Computed values

Q: What does Stillinger-Weber (force field) give for HgZnSeTe (R3m)?
A: The mean atomic volume is 28.2 Å^3/atom.

Q: What does DFT-PBEsol give for ferroelectric LiNbO3 (R3c)?
A: The mean atomic volume is 10.5 Å^3/atom.
When it is measured, the volume is 10.62 Å³/atom (300 K, diffraction).

Q: What does DFT-PBEsol give for InB4N5 (R3m)?
A: The mean atomic volume is 7.5 Å^3/atom.

Task: estimate the DFT-PBEsol result for HfRuN2 (P-6m2).
Answer: mean atomic volume 10.7 Å^3/atom

Q: What does DFT-PBEsol give for lithium bismuth zirconium selenide (LiBiZr2Se6) (Pmm2) (at 2 GPa)?
A: The mean atomic volume is 27.2 Å^3/atom.

Task: estimate the DFT-PBEsol result for RuNiCu4Al6 intermetallic (P2/m).
Answer: mean atomic volume 13.5 Å^3/atom

Q: What does DFT-PBEsol give for SbGaAs2 (Cm)?
A: The mean atomic volume is 25.2 Å^3/atom.

Q: What does SevenNet-0 (machine-learned potential) give for TaNbP2 (Pc) (-0.75% biaxial strain in the (001) plane)?
A: The mean atomic volume is 15.9 Å^3/atom.

Task: estimate the RPBE result for SrHfSb6 (Cm) (at 3 GPa).
Answer: mean atomic volume 28.3 Å^3/atom

Q: What does PET-MAD-S 1.6 (machine-learned potential) give for tungsten aluminum nitride (WAlN2) (P3m1)?
A: The mean atomic volume is 9.5 Å^3/atom.

Task: estimate the PET-OMat-S (machine-learned potential) result for Fe5Pt3Ni2 (P4/mmm).
Answer: mean atomic volume 12.6 Å^3/atom

Task: estimate the GFN1-xTB (tight binding) result for titanium vanadium nitride (Ti3V2N5) (Immm) (-1.5% uniaxial strain along [100]).
Answer: mean atomic volume 8.3 Å^3/atom